Simulation summary

Calculations on Mg2CuInSe4 (space group P1) (Cm order with 46% unlike pairs) with DFT-LDA yield a calculated VBM–CBM gap of 0.00 eV.
With r²SCAN, we obtain for tetragonal Sc6In2CN (space group P4/mmm) a K0 of 108 GPa.
With DFT-LDA, we obtain for tetragonal Ti5FeZn4 intermetallic (space group P4/mmm) a volume of 13.9 Å³/atom.
With vdW-DF2, we obtain for Ti2PBi (space group P63/mmc) a lowest optical-branch frequency at the BZ center (negative for an imaginary mode) of 59.83 cm-1.
Calculations on orthorhombic SnSSe (space group Cmc21) with MACE-MPA-0+D3(BJ) (machine-learned potential) yield a volume of 23.9 Å³/atom.
With MACE-MPA-0 (machine-learned potential), we obtain for CsBe4P3 (space group P4/mmm) an elastic stiffness c44 of 36.24 GPa, a Poisson's ratio νH in the Hill approximation of 0.235, a longitudinal sound speed in the polycrystalline material of 5.848 km/s, a transverse acoustic velocity vT in polycrystalline form of 3.443 km/s and an elastic Debye temperature θD of 441.8 K.
Calculations on orthorhombic MgSiB4 (space group Immm) with GGA-PBEsol yield a volume of 8.9 Å³/atom.
Experimentally, SnS0.75Se0.25 (alloy, orthorhombic, Pnma) has a smallest direct gap of 1.2 eV (film, UV-Vis transmission). With HSE, we obtain for Sn4SeS3 (space group Pm) (-3.6% biaxial strain in the (010) plane) a calculated minimum direct band gap of 1.022 eV.
Calculations on rhombohedral magnesium titanium chloride MgTiCl6 (space group R-3) with r²SCAN yield a calculated minimum direct band gap of 2.273 eV.
Calculations on TiMoSn2S8 (space group P2/m) with DFT-LDA (remark: doubtful: it includes the strain energy of another functional's geometry) yield a formation energy from the elements of -0.81 eV atom⁻¹.
With BEEF-vdW, we obtain for rhombohedral Hf2V3Fe intermetallic (space group R-3m) a calculated VBM–CBM gap of 0.00 eV.
Calculations on tetragonal strontium iridium indium germanide Sr2Ir4InGe3 (space group P-4m2) with GGA-PBEsol yield a volume of 19.2 Å³/atom.